Computed values

monoclinic Ba2ThZrO6 [C2/m, no. 12] by HSE06 -> calculated smallest valence-to-conduction band separation at the same k-point 5.68 eV
double perovskite Ca2ScSbO6 by HSE06 -> calculated smallest valence-to-conduction band separation at the same k-point 6.07 eV, bandgap calculated with spin–orbit coupling (SOC) 5.85 eV, ρ 4.69 g/cm³, energy above the convex hull of competing phases -51 meV per atom
tetragonal ordered Mg0.5Zn0.5SiP2 [I-4, no. 82] by HSE06 -> calculated smallest valence-to-conduction band separation at the same k-point 2.02 eV, ρ 2.80 g/cm³, energy above the convex hull of competing phases 13 meV per atom
tetragonal ordered Cd0.2Zn0.8Se [I-4, no. 82] by HSEsol -> calculated smallest valence-to-conduction band separation at the same k-point 2.12 eV, bandgap calculated with spin–orbit coupling (SOC) 1.98 eV, ρ 5.47 g/cm³, energy above the convex hull of competing phases 5 meV per atom; vs experiment: Cd0.2Zn0.8Se (alloy, zincblende, F-43m): band gap = 2.37 eV (film, 300 K, spectroscopic ellipsometry)
GaAlN2 [Pna21] by HSE06 -> calculated smallest valence-to-conduction band separation at the same k-point 4.44 eV, bandgap calculated with spin–orbit coupling (SOC) 4.44 eV
YScSe3 [Pnma] by HSE06 -> calculated smallest valence-to-conduction band separation at the same k-point 2.34 eV
monoclinic BeSiSbP [Cc, no. 9] by HSE06 -> calculated smallest valence-to-conduction band separation at the same k-point 1.37 eV
Ba2SrUO6 [P21/c] by r2SCAN -> calculated smallest valence-to-conduction band separation at the same k-point 2.53 eV
monoclinic LaBiO4 [C2/c, no. 15] by HSE06 -> calculated smallest valence-to-conduction band separation at the same k-point 2.73 eV, bandgap calculated with spin–orbit coupling (SOC) 2.72 eV, ρ 7.74 g/cm³, energy above the convex hull of competing phases 36 meV per atom
trigonal Mn4Ta2O9 [P-3c1, no. 165] by HSE06 -> calculated smallest valence-to-conduction band separation at the same k-point 4.05 eV; vs experiment: band gap = 3.5 eV (powder, UV-vis diffuse reflectance)
monoclinic Cs4Ti3S14 [C2/c, no. 15] by HSE06 -> calculated smallest valence-to-conduction band separation at the same k-point 2.28 eV
chalcopyrite copper aluminum telluride by HSE06 -> calculated smallest valence-to-conduction band separation at the same k-point 2.21 eV; vs experiment: band gap = 2.06 eV (chalcopyrite, 300 K)
rhombohedral bismuth antimonide (BiSb) [R3m, no. 160] by HSE06 -> calculated smallest valence-to-conduction band separation at the same k-point 0.45 eV, bandgap calculated with spin–orbit coupling (SOC) 0.00 eV
rhombohedral ordered MgTe0.5S0.5 [R3m, no. 160] by r²SCAN+rVV10 -> calculated smallest valence-to-conduction band separation at the same k-point 2.05 eV
orthorhombic La3WO7 [Cmcm, no. 63] by HSE06 -> calculated smallest valence-to-conduction band separation at the same k-point 1.10 eV, ρ 7.30 g/cm³, energy above the convex hull of competing phases 44 meV per atom
tetragonal KCa2LaF8 [P4/mmm, no. 123] by HSE06 -> calculated smallest valence-to-conduction band separation at the same k-point 8.90 eV, bandgap calculated with spin–orbit coupling (SOC) 8.90 eV
chalcopyrite silver aluminium sulfide by HSE06+D3 -> calculated smallest valence-to-conduction band separation at the same k-point 3.29 eV, bandgap calculated with spin–orbit coupling (SOC) 3.28 eV, ρ 4.03 g/cm³, energy above the convex hull of competing phases -47 meV per atom; vs experiment: band gap = 3.19 eV (single crystal, 300 K, thermoreflectance), band gap = 3.13 eV (single crystal, room-temperature gap), density = 3.94 g/cm³ (chalcopyrite)
hexagonal GaTe [P63/mmc] by r²SCAN+D4 -> calculated smallest valence-to-conduction band separation at the same k-point 1.18 eV; vs experiment: GaTe (P63/mmc): smallest direct gap = 1.45 eV (film, optical transmission)
Sr3GeO5 [I4/mcm] by r²SCAN0 -> calculated smallest valence-to-conduction band separation at the same k-point 5.70 eV, ρ 5.27 g/cm³, energy above the convex hull of competing phases 24 meV per atom
rhombohedral magnesium hafnate (MgHfO3) [R3c, no. 161] by HSE06 -> calculated smallest valence-to-conduction band separation at the same k-point 6.94 eV
monoclinic Sr2LuPaO6 [P21/c, no. 14] by HSE06 -> calculated smallest valence-to-conduction band separation at the same k-point 5.45 eV, bandgap calculated with spin–orbit coupling (SOC) 5.12 eV
triclinic NaPdF3 [P-1, no. 2] by HSE06 -> calculated smallest valence-to-conduction band separation at the same k-point 2.68 eV, ρ 4.30 g/cm³, energy above the convex hull of competing phases -6 meV per atom
tetragonal ordered Ga0.5Al0.5Sb [P-4m2, no. 115] by r2SCAN -> calculated smallest valence-to-conduction band separation at the same k-point 0.89 eV
Ag2HgGeSe4 [I-42m] by r²SCANh -> calculated smallest valence-to-conduction band separation at the same k-point 0.50 eV, ρ 6.31 g/cm³, energy above the convex hull of competing phases 6 meV per atom